Simulation summary

formula	space group	case	functional	ε∞ (isotropic average)	mean long-wavelength refractive index	experiment
orthorhombic ordered PbZr0.5Ti0.5O3	Pmm2, #25	Pmm2 starting configuration	DFT (PBEsol)	6.537	2.557	PbZr0.5Ti0.5O3 (alloy, P4mm): refractive index = 2.54 (film, ellipsometry at 633 nm); PbZr0.5Ti0.5O3 (perovskite, P4mm): electronic permittivity = 5.64 (film, spectroscopic ellipsometry)